Calculated properties

Compound; Space group; Case; Functional; Result; experimental value
rock-salt gadolinium nitride; -; -; PBE; largest single-site spin moment (m_max) 6.804 Bohr magnetons; GdN (Fm-3m): ordered moment 7 μB (film, 79.4 nm, for Gd, SQUID saturation magnetisation)
Bi₂FeInO₆; R3; -; MACE-MPA-0 (machine-learned potential); lowest optical phonon frequency at Γ (imaginary shown as negative) 81.32 cm⁻¹; -
LaLuO₃ (lanthanum lutetium oxide); P3m1; -; MACE-MPA-0 (machine-learned potential); lowest optical phonon frequency at Γ (imaginary shown as negative) 81.33 cm⁻¹; -
InAlN₂; P-6m2; at a pressure of 4 GPa; SCAN; cell volume per atom 12.3 Å3/atom; -